DFT results

The (10-10) surface of Cu2InAlO4 in P-3m1 (8.0 Å film) was studied in r²SCAN+rVV10, where its conduction band minimum below the vacuum level equals 4.24 eV.

A sheet of SiV2MoO10 in P-4 (2 layers) was studied in PBE+D3(BJ), where its conduction band minimum below the vacuum level equals 6.46 eV.

Experimentally, RbCl (Fm-3m) has an electron affinity of 0.5 eV (film, photoelectric yield with synchrotron radiation). The (001) surface plane of rock salt RbCl in Fm-3m (6.7 Å thick) was studied in LDA, where its conduction band minimum below the vacuum level equals 1.62 eV.

A 2D sheet of WMoTe4 in Pmma (1L nanosheet) was studied in WC, where its conduction band minimum below the vacuum level equals 3.69 eV.

Experimentally, SnSe (orthorhombic (GeS-type, Pnma)) has an electron affinity of 4.03 eV ((100) face, photoemission plus optical absorption). A 2D sheet of alpha-SnSe (3 monolayers) was studied in rVV10, where its conduction band minimum below the vacuum level equals 3.82 eV.

The (001) surface plane of InScAl2O6 in P2_1/c (7.7 Å thick) was studied in vdW-DF-cx, where its conduction band minimum below the vacuum level equals 4.76 eV.

A 2D sheet of Sn3S3Te2Se was studied in HSE03 (remark: doubtful), where its conduction band minimum below the vacuum level equals 5.62 eV.

Within PBEsol, the (11-20) surface plane of GaAlO3 in R3m (10.8 Å thick) is found to have a conduction band minimum below the vacuum level of 4.55 eV.